DFT results

## Ti2AgCu (P4mm)
DFT-LDA results
ΔEf: -0.1 eV/atom

## WSSe (Cm, monoclinic)
GLLB-SC results
electron band mass: 0.52 m₀

## bcc Mo, Fmmm input geometry
revTPSS results
mean atomic volume: 16 A^3/atom
measured: volume 15.58 Å³/atom (diffraction)

## Y2O2Se (I4/mmm), at 1.5 GPa
GGA-PBEsol results
mean atomic volume: 17 A^3/atom

## Ga2Pt4NiRe (R-3m, rhombohedral)
GGA-PBEsol results
remark: doubtful
largest local spin magnetic moment μ_spin: 1.039 μ_B

## CoMnEuAs2 (I-4m2, tetragonal), [110] axis strained uniaxially by +2.4%
GGA-PBEsol results
mean atomic volume: 16 A^3/atom

## SbBr3 (C2/m, monoclinic), [100] axis strained uniaxially by -2.4%
HSE06@PBE results
calculated band gap: 2.8 eV

## HgPb4S4Se (Cm, monoclinic)
WC results
calculated band gap: 0.4 eV

## NbWReS6, sheet, +2.4% biaxial strain in its plane
PET-OMAD-S+D3(BJ) (machine-learned potential) results
E(ε) − E(0): 15.42 meV per atom
mean in-plane stress (σxx + σyy)/2 (negative in compression): 3.441 N/m

## Co2Ag2Al3 (Cm), -1% uniaxial strain along [001]
PET-OMat-S (machine-learned potential) results
E(ε) − E(0): 0.409 meV per atom
longitudinal stress in uniaxial tension (+) or compression (−): -0.854 GPa

## Nb2Se5 (I4/mmm, tetragonal)
DFT-LDA results
ΔEf: -0.2 eV/atom

## hexagonal NiMg2, (10-10)-plane biaxial strain: -0.75%
GGA-PBEsol results
calculated band gap: 0.0 eV

## α-LiFeO2-type InLiO2, (001)-plane biaxial strain: -1.2%
PET-MAD-S 1.6 (machine-learned potential) results
E(ε) − E(0): 2.396 meV per atom
average in-plane normal stress (+ tensile, − compressive): -2.975 GPa

## BaAu5 (P6/mmm), +4.5% uniaxial strain along [1-100], other dimensions held
r²SCAN results
mean nearest-neighbor separation: 2.938 Å
shortest Au–neighbor distance in the first coordination shell: 2.842 Å
longest Au–X distance (X = first-shell neighbor): 3.012 Å

## PtCo2Fe (P-6m2, hexagonal)
LAK results
remark: doubtful: it includes the strain energy of another functional's geometry
ΔEf: 0.0 eV/atom

## CoPtAl2 (Fm-3m)
EAM (force field) results
mean atomic volume: 14 A^3/atom

## NiBeO2 (P3m1, trigonal)
r²SCAN results
net magnetization: 0.5 Bohr magnetons per atom

## Al3InNAs3 (Cm, monoclinic)
GGA-PBEsol results
mean atomic volume: 20 A^3/atom

## Ni3Ag4 (I4/mmm), on the lattice of Ni3Cu4
SCAN results
DOS near EF (about ±0.2 eV): 0.636 states/eV per atom
electron spin polarization in an energy window around EF: -44.44 %
largest local spin magnetic moment μ_spin: 0.483 μ_B

## KI (Pm-3m, cubic), +2.4% biaxial (110) strain at constant perpendicular cell length
rSCAN results
electron band mass: 0.31 m₀
measured: unstrained KI (Fm-3m): electron mass 0.536 m_e (polaron mass, cyclotron resonance)

## TlCsAs2F12 (P-1, triclinic), -3.6% biaxial (001) strain at constant perpendicular cell length
GGA-PBE results
remark: doubtful
orientationally averaged effective hole mass (harmonic average): 8.890 m₀

## Ga5P3As2 (R3m, rhombohedral), [1-100] axis strained uniaxially by -3%
GGA-PBE results
calculated band gap: 0.7 eV
measured: unstrained GaAs0.4P0.6 (alloy, F-43m): band gap 2.1 eV (300 K)

## MnN (P63mc)
GGA-PBEsol results
unit-cell edge length a: 2.913 Å
c-axis length: 5.171 Å
mass density: 6.023 g/cm³
mean nearest-neighbor separation: 1.832 Å
shortest Mn–neighbor distance in the first coordination shell: 1.832 Å
longest Mn–X distance (X = first-shell neighbor): 1.843 Å

## ScBiSTe2, two-dimensional structure, isotropic in-plane strain of +2%
r²SCAN results
remark: doubtful
IP: 6.4 eV